According to GFN1-xTB (tight binding), indium gallium nitride (InGa₃N₄) [P-43m] has a volume of 13.8 Å³/atom. According to PBEsol, sodium copper silver chloride (Na₂CuAg₃Cl₆) [C2] ((100) biaxial strain, ε = -3.6%) (remark: doubtful) has a volume of 24.6 Å³/atom. At the PET-OMAD-S (machine-learned potential) level, theta-alumina [C2/m] ([100] axis strained uniaxially by +1.6%) shows a volume of 9.5 Å³/atom. As measured, unstrained Al2O3 (C2/m) has a volume of 9.37 Å³/atom (diffraction). According to r²SCAN+D4, Au1 Cl1 Cs2 I2 Rb2 [P2/m] has a volume of 47.7 Å³/atom. According to LDA, P1 Se4 Y1 [P-1] has a volume of 25.1 Å³/atom. According to PBE0, Cu2ZnSiO4 [C2/m] has a volume of 10.4 Å³/atom. According to Vashishta (force field), indium phosphide (InP) ((110) biaxial strain, ε = -1.5%) has a volume of 24.8 Å³/atom. Experiment gives unstrained InP (F-43m) a volume of 25.27 Å³/atom (diffraction). According to r²SCAN+D3(BJ), hafnium tin platinum selenide (HfSnPtSe₆) [R3] has a volume of 24.8 Å³/atom.